{"compound": "C10H5Cl2NO2", "space_group": "#2", "system": "at 2 GPa", "method": "evGW0@r2SCAN", "calculated band gap [eV]": 5.04}
{"compound": "BrTe", "space_group": "#2", "method": "LDA", "hole mass (harmonic mean over directions) [m_e]": 1.592}
{"compound": "D022 VPt3", "space_group": "I4/mmm", "system": "no spin", "method": "TM", "density of states within about 0.4 eV of the Fermi level [states/eV per atom]": 0.970}
{"compound": "ordered Mg0.5Cd0.5Cu2O3", "space_group": "#25", "method": "r2SCAN", "volume [Å³/atom]": 10.8}
{"compound": "Cd2SrTe4Y", "space_group": "#10", "method": "r2SCAN", "elastic Debye temperature [K]": 172.9}
{"compound": "Co4Cu3", "space_group": "#139", "system": "-2% uniaxial strain along [100]", "method": "PBEsol", "lattice constant c [Å]": 24.62, "density [g/cm³]": 9.419, "mean distance to the nearest neighbour [Å]": 2.411, "shortest distance from Cu to its first shell of neighbours [Å]": 2.453, "longest distance from Cu to its first shell of neighbours [Å]": 2.527, "mean transverse strain [%]": 0.652}
{"compound": "AgCrSc2", "space_group": "#123", "method": "r2SCAN", "remark": "doubtful: it includes the strain energy of another functional's geometry", "formation energy [eV/atom]": -0.03}
{"compound": "CsCu2P", "space_group": "#141", "system": "at 2 GPa", "method": "PBEsol", "volume [Å³/atom]": 27.9}
{"compound": "ordered Hf0.25Zr0.75S2", "space_group": "#12", "system": "+5.4% shear strain between [010] and [100]", "method": "r2SCAN+D3(BJ)", "mean distance to the nearest neighbour [Å]": 2.543, "shortest distance from Hf to its first shell of neighbours [Å]": 2.532, "longest distance from Hf to its first shell of neighbours [Å]": 2.548}
{"compound": "AsBaCaH", "space_group": "#186", "method": "PBEsol", "formation energy [eV/atom]": -0.92}
{"compound": "C2H8N2", "space_group": "#14", "system": "at 1 GPa", "method": "HSE06+D3", "remark": "doubtful: two programs disagree under rVV10", "hole mass (harmonic mean over directions) [m_e]": 1.178}
{"compound": "MgCd6ZnS8", "space_group": "P-42m", "system": "at 1 GPa", "method": "GLLB-SC", "mean electron effective mass [m_e]": 0.20}
{"compound": "Hf2S2Se4Ti", "space_group": "#164", "method": "r2SCAN+rVV10", "remark": "doubtful: the gap is so narrow that the bands may be crossed or inverted", "calculated band gap [eV]": 0.06}
{"compound": "Hg2PbS3", "space_group": "#156", "system": "on the lattice of PbCd2S3", "method": "DD-PBE0", "calculated band gap [eV]": 0.91}
{"compound": "NiPt", "space_group": "#38", "system": "+1% uniaxial strain along [001]", "method": "WC", "density of states within about 0.2 eV of the Fermi level [states/eV per atom]": 1.701, "spin polarisation near the Fermi level [%]": -68.37, "largest spin moment on one atom [μB]": 0.827, "measured": "unstrained Ni0.5Pt0.5 (alloy, Fm-3m): ordered moment 0.28 μB (for Ni, magnetic diffuse neutron scattering)"}
{"compound": "CaIrPd", "space_group": "#74", "method": "r2SCAN+rVV10", "formation energy [eV/atom]": -0.56}